DFT results

crystal, symmetry, case, theory, remark, result, experiment
tetragonal CaNiSi, "P4/nmm, #129", -, DFT-HSE06, -, bulk modulus B 64 GPa, -
rhombohedral PbGe4SiN8, "R3m, #160", -, DFT-PBEsol, doubtful, ε(0) 18.8, -
CaZrIr, P4/nmm, -, DFT-r2SCAN, -, ρ 7.249 g/cm³; avg. NN distance r_NN 2.801 Å; a-axis lattice constant 4.591 Å; c lattice constant 7.032 Å; average distance from the Zr site to its 4 nearest neighbors 2.664 Å, -
tetragonal ordered Ti4FeZn0.5Cd0.5, "I4/mmm, #139", +0.75% uniaxial deformation along [001], HISS, -, electronic DOS in a window of about ±0.4 eV centered on the Fermi energy 0.469 states/eV per atom; strain energy per atom 0.219 meV/atom; σ_uniaxial (tensile > 0) 0.661 GPa, -
tetragonal K3In2Br5, "I4/mmm, #139", +1.12% shear deformation between [110] and [001], DFT-HSE06, -, avg. NN distance r_NN 3.332 Å; shortest K–neighbor distance in the first coordination shell 3.327 Å; d_max from K to its first coordination shell 3.344 Å, -
tetragonal Sc2Zr2Cd, "I4/mmm, #139", -, DFT-HSE06, -, electronic DOS in a window of about ±0.2 eV centered on the Fermi energy 0.911 states/eV per atom, -
In2GaAlP4, Cm, -1.2% biaxial strain in the (100) plane, DFT-r2SCAN, -, "computed direct gap E_g,dir 1.603 eV", -
orthorhombic ordered Cs0.5Rb0.5LiHgS2, "Cmm2, #35", -, PET-MAD-S 1.6 (machine-learned potential), without LO-TO splitting, ω_max(Γ) 384 cm⁻¹, -
tetragonal LuScV2O8, "I-4m2, #119", -, SCAN, -, computed band gap 3.25 eV, -
trigonal Mg3CoMn6O16, "P3m1, #156", -, DFT-r2SCAN, not the ground state, bulk modulus B 165 GPa, -
B2 ScAl, -, -, DFT-r2SCAN, -, electronic DOS in a window of about ±0.4 eV centered on the Fermi energy 0.463 states/eV per atom; G_Hill 47.60 GPa; Young's modulus (Voigt–Reuss–Hill average) 119.7 GPa; elastic constant C11 101.4 GPa; elastic constant C12 72.36 GPa; elastic constant C44 99.45 GPa, -
kyawthuite (SbBiO4), C2/c, -, SevenNet-l3i5 (machine-learned potential), -, volume per atom 13.9 A^3/atom, "volume = 12.86 Å³/atom (293 K, diffraction)"
rhombohedral PbMgSe2, "R3m, #160", -, DFT (LDA), -, conduction-band effective mass 0.29 m0, -
orthorhombic ordered In0.25Al0.75N, "Pmm2, #25", -, DFT-r2SCAN, -, lowest zone-center optical phonon frequency (negative if imaginary) 144.2 cm⁻¹; isotropic average of the lattice thermal conductivity tensor at room temperature 84.59 W/(m K); average lattice thermal conductivity of the isotopically pure crystal at room temperature 84.94 W/(m K), -
cubic LaAlO3, Pm-3m, -, r²SCAN+D3(BJ)-ATM, -, maximum zone-centre phonon frequency ω_max of the modelled cell 793.5 cm⁻¹, -
rhombohedral ordered Rb2Se0.5Te0.5, "R-3m, #166", -, DFT-HSE06, -, E_f -1.13 eV per atom, -
rhombohedral KMg4Sb3, "R-3m, #166", -, DD-r²SCANH, -, "computed direct gap E_g,dir 1.782 eV", -
FeIrRhGe, F-43m, -, MS-PBEl, -, electronic DOS in a window of about ±0.2 eV centered on the Fermi energy 0.982 states/eV per atom; average v_F 2.097 10⁵ m/s; spin polarization near the Fermi level -68.48 %; max. atomic spin moment m_s 3.109 μ_B, -
orthorhombic Zn2ZrO4, "Pbam, #55", -, DFT-r2SCAN, -, orientationally averaged effective hole mass (harmonic average) 1.532 m0, -
tetragonal Li2BeSiTe4, "I-4, #82", -, SG4, -, "computed direct gap E_g,dir 1.857 eV", -
rhombohedral Sc2B2AlN5, "R3m, #160", -, MACE-MPA-0 (machine-learned potential), -, volume per atom 8.9 A^3/atom, -
monoclinic ordered BeGeP1.5As0.5, "C2, #5", -, DFT-PBEsol, -, conduction-band effective mass 0.33 m0, -
orthorhombic MoPd5, "Cmmm, #65", -, MACE-MPA-0 (machine-learned potential), -, G_Hill 78.27 GPa; Young's modulus (Voigt–Reuss–Hill average) 205.7 GPa; Poisson's ratio (Voigt–Reuss–Hill average) 0.314; v_L (polycrystal) 5.044 km/s; S-wave velocity of the polycrystalline material 2.627 km/s; θ_D^el 352.3 K, -
monoclinic Nb3SeTe8, "C2/m, #12", +3.38% shear deformation between [100] and [010], rVV10, without LO-TO splitting, ω_max(Γ) 223 cm⁻¹, -
tetragonal LaPdGe2Si, "I4mm, #107", -, DFT-r2SCAN, -, volume per atom 19.6 A^3/atom, -
hexagonal MgIn2P2, "P6_3/mmc, #194", -, r²SCAN+SOC, -, computed band gap 0.00 eV, -
orthorhombic Sc3N2S, "Immm, #71", -, DFT-HSE06, without LO-TO splitting, ω_max(Γ) 511 cm⁻¹, -
ZrCo2As2, I4/mmm, on the lattice of ZrCo2P2, PBEsol+SOC, -, net magnetic moment μ 0.20 μB/atom, -
tetragonal Bi2O2Se, "I4/mmm, #139", -, DFT-PBEsol, -, computed band gap 0.44 eV, -
trigonal GeSb4Se7, "P-3m1, #164", +3% shear deformation between [1-100] and [0001], DFT (LDA), "doubtful: the k-points may have missed a band edge, or a crossing of bands", computed band gap 0.32 eV, -
tetragonal WPtCu, "P4/nmm, #129", -1% (110) biaxial strain, HISS+SOC, -, electronic DOS in a window of about ±0.2 eV centered on the Fermi energy 0.283 states/eV per atom; strain energy per atom 2.331 meV/atom; mean in-plane stress (negative in compression) -2.726 GPa, -
InGaSbAs, P3m1, -, MACE-MPA-0 (machine-learned potential), -, volume per atom 30.0 A^3/atom, -